PBE+D3(BJ) run on MoVS4 in P-6m2, no. 187, -2.4% biaxial strain in the (0001) plane, other dimensions held finished: net spin moment = 0.10 Bohr magnetons per atom
HSE06 hybrid DFT run on LiNbO3-type NiTiO3 finished: net spin moment = 0.00 Bohr magnetons per atom [measured: NiTiO3 (R-3): saturation moment per atom = 0.446 μB (in a saturating field, 1.5 K, pulsed-field magnetisation)]
r2SCAN meta-GGA run on Sr2TiRuO6 in P4/mmm, +2.4% biaxial strain in the (100) plane finished: net spin moment = 0.20 Bohr magnetons per atom
r2SCAN meta-GGA run on SrCr3Bi4O12 in Im-3 finished: net spin moment = 0.17 Bohr magnetons per atom
PBE+U run on CoTl2O4 in Cmcm, no. 63 finished: net spin moment = 0.43 Bohr magnetons per atom
rVV10 run on SrCeNiO4 in I4mm, no. 107 finished: net spin moment = 0.16 Bohr magnetons per atom
PBE+U run on Na2CuMnF7 in Imma, no. 74 finished: net spin moment = 0.27 Bohr magnetons per atom
HSEsol run on NiO, sheet, on the lattice of SnO finished: net spin moment = 0.00 Bohr magnetons per atom
DFT (PBE) run on Ca2MnCoO6 in P4/mmm, no. 123 finished: net spin moment = 0.49 Bohr magnetons per atom
DFT (PBEsol) run on TiCo2Ta in P4/mmm, no. 123, +3.6% shear strain between [001] and [110] finished: net spin moment = 0.00 Bohr magnetons per atom
DFT (PBE) run on HfZrTi2Cr8 in P3m1, no. 156, on the lattice of HfZrTi2W8 (remark: doubtful) finished: net spin moment = 0.05 Bohr magnetons per atom
RPBE run on La3TiAl2O9 in P4/mmm, no. 123 finished: net spin moment = 0.05 Bohr magnetons per atom
AM05+U run on GdYN2 in P-6m2, no. 187 finished: net spin moment = 1.75 Bohr magnetons per atom
SCAN run on Ti2NbVO8 in C2/m, no. 12 finished: net spin moment = 0.17 Bohr magnetons per atom
TPSS run on Co4PtGe in P-6m2, no. 187 finished: net spin moment = 1.00 Bohr magnetons per atom
DFT (PBE) run on Pb2PtMoF12 in C2/m, no. 12 finished: net spin moment = 0.12 Bohr magnetons per atom